- AgInTe2O8 (space group C2/m), -1.5% biaxial strain in the (001) plane: HSE06 hybrid DFT unit-cell parameter a 8.946 Å, cell parameter along the b axis 5.814 Å, c lattice constant 7.910 Å, ρ_calc 4.901 g/cm³, mean NN distance 1.866 Å, minimum first-shell coordination distance d_min of Te 1.786 Å
- C₄Cr₂HfSi (space group P3m1, trigonal): r2SCAN meta-GGA unit-cell parameter a 3.261 Å, c lattice constant 9.996 Å, ρ_calc 6.468 g/cm³, mean NN distance 1.928 Å
- Na₂O₆SeSi (space group R3, rhombohedral): r2SCAN meta-GGA unit-cell parameter a 4.796 Å, c lattice constant 15.82 Å, ρ_calc 3.935 g/cm³, mean NN distance 1.880 Å, minimum first-shell coordination distance d_min of Si 1.780 Å, distance from Si to its farthest first-shell neighbor 1.811 Å
- ordered In₀.₅Al₀.₂₅Ga₀.₂₅S (space group Cm, monoclinic): r2SCAN meta-GGA unit-cell parameter a 10.99 Å, cell parameter along the b axis 6.876 Å, c lattice constant 6.109 Å, ρ_calc 3.930 g/cm³, mean NN distance 2.397 Å, angle between the a and c axes of the conventional cell 123.6 °
- CoMn (space group Pmma, orthorhombic), under 2 GPa pressure: r2SCAN meta-GGA unit-cell parameter a 3.883 Å, cell parameter along the b axis 2.407 Å, c lattice constant 4.277 Å, ρ_calc 9.458 g/cm³, mean NN distance 2.388 Å, minimum first-shell coordination distance d_min of Mn 2.386 Å
- F₆LiV (space group Fm3̄m, cubic): r2SCAN meta-GGA unit-cell parameter a 7.566 Å, ρ_calc 2.636 g/cm³, mean NN distance 1.807 Å
- orthorhombic copper germanide: r2SCAN meta-GGA unit-cell parameter a 4.177 Å, cell parameter along the b axis 5.243 Å, c lattice constant 4.522 Å, ρ_calc 8.830 g/cm³, mean NN distance 2.569 Å, minimum first-shell coordination distance d_min of Ge 2.566 Å; vs measured: a = 4.2 Å (on the paper's own axes)
- AgCu₃Pd₂ (space group P4/mmm, tetragonal): r2SCAN meta-GGA unit-cell parameter a 3.020 Å, c lattice constant 8.930 Å, ρ_calc 10.43 g/cm³, mean NN distance 2.586 Å
- triclinic magnesium pyrovanadate, (010) in-plane biaxial strain of -3%: r2SCAN meta-GGA unit-cell parameter a 4.782 Å, cell parameter along the b axis 5.503 Å, c lattice constant 10.27 Å, ρ_calc 3.414 g/cm³, mean NN distance 1.748 Å, minimum first-shell coordination distance d_min of O 1.627 Å; vs measured: Mg2V2O7 (triclinic, P-1): a = 4.93, b = 5.42, c = 10.679 Å (powder XRD, on the paper's own axes); unstrained Mg2V2O7 (triclinic, P-1): density 3.1 g/cm³ (observed density)
- ordered Sn₀.₂₅Ge₀.₇₅Se₂ (space group P4̄, tetragonal): DFT (PBEsol) unit-cell parameter a 5.817 Å, c lattice constant 9.855 Å, ρ_calc 4.822 g/cm³, mean NN distance 2.387 Å
- BNbW (space group Cmcm, orthorhombic): r2SCAN meta-GGA unit-cell parameter a 3.260 Å, cell parameter along the b axis 14.95 Å, c lattice constant 3.179 Å, ρ_calc 12.33 g/cm³, mean NN distance 2.260 Å
- B₂NP (space group P3m1, trigonal), (112̄0) in-plane biaxial strain of +3%: r2SCAN meta-GGA unit-cell parameter a 2.948 Å, c lattice constant 5.003 Å, ρ_calc 2.999 g/cm³, mean NN distance 1.712 Å, minimum first-shell coordination distance d_min of P 1.858 Å, distance from P to its farthest first-shell neighbor 2.041 Å
- Ruddlesden–Popper O₇Sr₃Ti₂ (space group I4/mmm, tetragonal), (001) in-plane biaxial strain of +1.6%: r2SCAN meta-GGA unit-cell parameter a 3.965 Å, c lattice constant 20.13 Å, ρ_calc 4.939 g/cm³, mean NN distance 2.112 Å, minimum first-shell coordination distance d_min of Ti 1.932 Å, distance from Ti to its farthest first-shell neighbor 1.983 Å; vs measured: unstrained O7Sr3Ti2 (I4/mmm): a = 3.902, c = 20.371 Å (powder, X-ray diffraction)
- ordered Cs₀.₂₅Rb₀.₂₅K₀.₅CdAs (space group C2/m, monoclinic), +2.4% [001] uniaxial strain: r2SCAN meta-GGA unit-cell parameter a 22.65 Å, cell parameter along the b axis 4.519 Å, c lattice constant 8.071 Å, ρ_calc 4.503 g/cm³, mean NN distance 2.995 Å, minimum first-shell coordination distance d_min of Rb 3.788 Å
- BaCrF₆ (space group R3̄m, rhombohedral), (0001) in-plane biaxial strain of -0.5%: r2SCAN meta-GGA unit-cell parameter a 7.317 Å, c lattice constant 7.121 Å, ρ_calc 4.576 g/cm³, mean NN distance 1.942 Å, minimum first-shell coordination distance d_min of Cr 1.825 Å, distance from Cr to its farthest first-shell neighbor 1.825 Å; vs measured: unstrained BaCrF6 (R-3m): a = 7.328, c = 7.137 Å (diffraction)
- NNbTa (space group P31m, trigonal): r2SCAN meta-GGA unit-cell parameter a 5.294 Å, c lattice constant 4.959 Å, ρ_calc 11.91 g/cm³, mean NN distance 2.151 Å
- GaMoSb (space group I4mm, tetragonal): r2SCAN meta-GGA unit-cell parameter a 3.461 Å, c lattice constant 8.617 Å, ρ_calc 9.249 g/cm³, mean NN distance 2.769 Å, mean bond length at the Ga site for 10-fold coordination 2.848 Å
- Sb2O5 (space group C2/c): r2SCAN meta-GGA unit-cell parameter a 12.70 Å, cell parameter along the b axis 4.807 Å, c lattice constant 5.447 Å, ρ_calc 6.655 g/cm³, mean NN distance 1.944 Å, angle between the a and c axes of the conventional cell 103.7 °; vs measured: a = 12.65, b = 4.78, c = 5.42 Å (powder, X-ray diffraction, on the paper's own axes), density 6.7 g/cm³
- NiRh₂ (space group Immm, orthorhombic): r2SCAN meta-GGA unit-cell parameter a 2.675 Å, cell parameter along the b axis 3.648 Å, c lattice constant 7.840 Å, ρ_calc 11.48 g/cm³, mean NN distance 2.582 Å
- CuFr₅O₂Te (space group P4/mmm, tetragonal): HSE06 hybrid DFT unit-cell parameter a 6.108 Å, c lattice constant 9.731 Å, ρ_calc 6.122 g/cm³, mean NN distance 2.760 Å, minimum first-shell coordination distance d_min of Cu 1.799 Å, distance from Cu to its farthest first-shell neighbor 1.799 Å
- Al₃MnRh₂ (space group P4/mmm, tetragonal), (001) in-plane biaxial strain of -1.5%: r2SCAN meta-GGA unit-cell parameter a 2.880 Å, c lattice constant 9.533 Å, ρ_calc 7.175 g/cm³, mean NN distance 2.572 Å, minimum first-shell coordination distance d_min of Mn 2.626 Å, distance from Mn to its farthest first-shell neighbor 2.626 Å
- Ga₂InP₃ (space group C222, orthorhombic): r2SCAN meta-GGA unit-cell parameter a 5.598 Å, cell parameter along the b axis 16.79 Å, c lattice constant 5.616 Å, ρ_calc 4.370 g/cm³, mean NN distance 2.401 Å
- Au3SF2 (space group Immm), +0.8% uniaxial strain along [100]: r2SCAN+D3(BJ) unit-cell parameter a 3.563 Å, cell parameter along the b axis 4.688 Å, c lattice constant 11.97 Å, ρ_calc 10.98 g/cm³, mean NN distance 2.269 Å, minimum first-shell coordination distance d_min of S 2.344 Å
- PdSe₂Sn (space group R3̄m, rhombohedral): DFT (PBEsol) unit-cell parameter a 3.929 Å, c lattice constant 18.63 Å, ρ_calc 7.661 g/cm³, mean NN distance 2.692 Å
- Al₂Ru₄TaTi (space group P4/mmm, tetragonal): r2SCAN meta-GGA unit-cell parameter a 4.314 Å, c lattice constant 6.100 Å, ρ_calc 10.05 g/cm³, mean NN distance 2.638 Å
- ordered Mg₀.₂₅Zn₀.₇₅S (space group P4̄3m, cubic): r2SCAN meta-GGA unit-cell parameter a 5.454 Å, ρ_calc 3.569 g/cm³, mean NN distance 2.353 Å
- α-carbon tetrafluoride: HSE06+D3 (remark: doubtful: the pseudopotential, basis or grid may have caused an error) unit-cell parameter a 8.517 Å, cell parameter along the b axis 4.307 Å, c lattice constant 8.400 Å, ρ_calc 2.178 g/cm³; vs measured: a = 8.435, b = 4.32, c = 8.48 Å (diffraction, on the paper's own axes)
- strontium metasilicate (SrSiO₃) (space group Pm3̄m, cubic), under 5 GPa pressure: r2SCAN meta-GGA unit-cell parameter a 3.632 Å, ρ_calc 5.672 g/cm³, mean NN distance 1.967 Å, minimum first-shell coordination distance d_min of Sr 2.568 Å, distance from Sr to its farthest first-shell neighbor 2.568 Å, volumetric strain -2.064 %; vs measured: SrSiO3 (hexagonal SrSiO3) at ambient pressure: density 3.65 g/cm³ (single crystal)
- Ga3NP2 (space group Imm2), +1.6% biaxial strain in the (001) plane: DFT (PBEsol) unit-cell parameter a 3.683 Å, cell parameter along the b axis 11.11 Å, c lattice constant 5.000 Å, ρ_calc 4.630 g/cm³, mean NN distance 2.106 Å, minimum first-shell coordination distance d_min of Ga 1.965 Å
- ordered In₀.₂₅Ga₀.₇₅Te₀.₇₅S₀.₂₅ (space group P3m1, trigonal): r2SCAN+D3(BJ) unit-cell parameter a 4.027 Å, c lattice constant 16.79 Å, ρ_calc 5.205 g/cm³, mean NN distance 2.567 Å, minimum first-shell coordination distance d_min of In 2.560 Å, distance from In to its farthest first-shell neighbor 2.615 Å
- ordered ZnSn₀.₅Ge₀.₅N₂ (space group I4̄, tetragonal), -0.5% [001] uniaxial strain: r2SCAN meta-GGA unit-cell parameter a 4.655 Å, c lattice constant 9.120 Å, ρ_calc 6.353 g/cm³, mean NN distance 1.938 Å, minimum first-shell coordination distance d_min of Zn 2.034 Å, distance from Zn to its farthest first-shell neighbor 2.058 Å
- Al₃Fe₂Mn (space group P4/mmm, tetragonal), under 12 GPa pressure: DFT (PBEsol) unit-cell parameter a 2.794 Å, c lattice constant 8.573 Å, ρ_calc 6.142 g/cm³, mean NN distance 2.417 Å, minimum first-shell coordination distance d_min of Mn 2.501 Å, distance from Mn to its farthest first-shell neighbor 2.889 Å